Calculated properties

Task: estimate the MACE-MPA-0 (machine-learned potential) result for hexagonal GeO2.
Answer: bulk modulus 41 GPa
Experiment gives GeO2 (P3121) a bulk modulus of 42 GPa (single crystal, from measured single-crystal elastic constants).

Q: What does PET-OMat-S (machine-learned potential) give for the (001) face of fcc La (12.8 Å thick film)?
A: The surface energy σ is 0.59 J/m2.

Task: estimate the PW91 result for Na5MnO4 (Pmn21).
Answer: maximum atom-resolved spin moment 3.333 μB

Task: estimate the PET-OMat-S (machine-learned potential) result for the (100) face of tetragonal gallium antimonide (GaSb) (I-4m2, no. 119) (16.3 Å thick film).
Answer: surface energy σ 0.23 J/m2

Task: estimate the DFT (r2SCAN) result for a neutral vacancy on the Sn sublattice (site 2 of 3) in monoclinic ordered Sn0.375Si0.125Ge0.5 (Cm, no. 8) (32-atom host supercell, chemical potentials taken from the elemental phases).
Answer: E_form 1.99 eV

Q: What does DFT (PBE) give for zinc-blende BP (F-43m)?
A: The average ε_∞ is 9.191, the isotropically averaged refractive index n(λ → ∞) is 3.032 and the birefringence (n_e − n_o) is 0.000.
Measurements on it find an electronic permittivity of 8.2 (zinc-blende) and a refractive index of 3.34 (at 458 nm, 298 K, Brewster angle).

Task: estimate the revPBE result for the (11-20) face of trigonal beryllium yttrium tantalum silicide (Be2YTaSi2) (P-3m1, no. 164) (7.4 Å thick film) (remark: doubtful: it includes the strain energy of another functional's geometry).
Answer: surface energy σ 1.60 J/m2

Q: What does PBE+D3(BJ) give for monoclinic niobium tungsten molybdenum sulfide (NbWMo2S8) (Pm, no. 6)?
A: The V/N is 17.4 Å³ per atom.

Task: estimate the DFT (PBE) result for the (010) surface of NbVP2 (Imm2) (9.9 Å film).
Answer: average DOS within approximately ±0.2 eV of the Fermi level 0.699 states/eV per atom

Task: estimate the DFT (LDA) result for tetragonal intermetallic W4Ag (I4/mmm, no. 139) (remark: doubtful: it includes the strain energy of another functional's geometry).
Answer: ΔH_f 0.44 eV per atom

Q: What does DFT (r2SCAN) give for the (101) face of tetragonal rubidium indium telluride (RbInTe2) (I4/mcm, no. 140) (5.6 Å thick film)?
A: The surface energy σ is 0.15 J/m2.

Q: What does PET-OMat-S (machine-learned potential) give for the (11-20) face of rhombohedral Cd1 Pb1 Se1 Te1 (R3m, no. 160) (4.3 Å thick film)?
A: The surface energy σ is 0.09 J/m2.

Q: What does DFT (PBEsol) give for the (001) face of CrB-type CaSi (7.7 Å thick film)?
A: The average DOS within approximately ±0.2 eV of the Fermi level is 0.493 states/eV per atom.

Q: What does r2SCAN+D4 give for Te replacing Bi in cubic Li3Bi (Fm-3m, no. 225) (1 out of 8) (remark: doubtful: the moment doesn't fit the electron count, so bands are partly filled on this k-mesh)?
A: The calculated width of the largest electronic gap close to E_F is 0.620 eV and the calculated energy of the lowest unoccupied state relative to the highest occupied state is 0.000 eV.
In the lab, undoped Li3Bi (Fm-3m) shows a band gap of 0.7 eV (thermal gap).

Q: What does DFT (LDA) give for MoRu2IrO8 (Pm)?
A: The magnetic moment per atom is 0.02 μ_B/atom.

Q: What does DFT (r2SCAN) give for the (11-20) face of 3R-LaCuO2 (7.7 Å thick film)?
A: The average nearest-neighbor distance is 1.921 angstrom, the z_max − z_min of the slab's atomic positions is 5.454 angstrom and the closest atom–atom distance is 1.786 angstrom.

Task: estimate the DFT (PBE) result for F substituting for O (site 2 of 3) in Li5TaO5 (C2/m) (10% F) (remark: doubtful).
Answer: M_tot per cell 1 μB

Q: What does DFT (PBEsol) give for the (111) face of L12 ScAl3 (14.1 Å thick film)?
A: The electron work function is 4.36 eV.

Q: What does PET-OMAD-S (machine-learned potential) give for the (110) face of tetragonal intermetallic AgCu (P4/nmm, no. 129) (7.9 Å thick film)?
A: The surface energy σ is 1.34 J/m2.

Task: estimate the DFT (LDA) result for monoclinic barium tin lead sulfide (Ba2SnPbS4) (P21, no. 4).
Answer: ΔH_f -1.54 eV per atom

Q: What does HSEsol give for a sheet of 1T-SnSe2 (P-3m1, no. 164) (3 monolayers)?
A: The calculated bandgap is 1.20 eV.
Experimentally, bulk SnSe2 (1T layered hexagonal (trigonal), P-3m1) has a band gap of 1.0 eV (optical absorption).

Q: What does DFT (PBE) give for the (11-20) face of rhombohedral B1 In1 P2 (R3m, no. 160) (3.6 Å thick film)?
A: The surface energy σ is 0.09 J/m2.

Task: estimate the DFT (PBE) result for the (11-20) face of rhombohedral As1 Ge1 P1 Zn1 (R3m, no. 160) (4.0 Å thick film).
Answer: average nearest-neighbor distance 2.337 angstrom, z_max − z_min of the slab's atomic positions 2.915 angstrom and closest atom–atom distance 2.268 angstrom

Task: estimate the DFT (PBE) result for cubic perovskite RbCdCl3.
Answer: V/N 29.3 Å³ per atom
As measured, RbCdCl3 (Pnma) has a volume of 26.90 Å³/atom (diffraction).